Compound, Space group, System, Theory, Remark, Result, measured
AlIn4PAs4, Imm2, -, r²SCAN+rVV10, -, volume per atom 26.4 A^3/atom, -
Hf3C2P, P-3m1, -, DFT (PBEsol), -, volume per atom 13.9 A^3/atom, -
IrCoRuW, Pmmm, -, DFT-LDA, doubtful: it includes the strain energy of another functional's geometry, E_f -0.17 eV/atom, -
wurtzite BP, P63mc, +1.5% biaxial strain in the (11-20) plane, DFT-LDA, -, volume per atom 11.7 A^3/atom, unstrained BP (F-43m): volume = 11.77 Å³/atom (diffraction)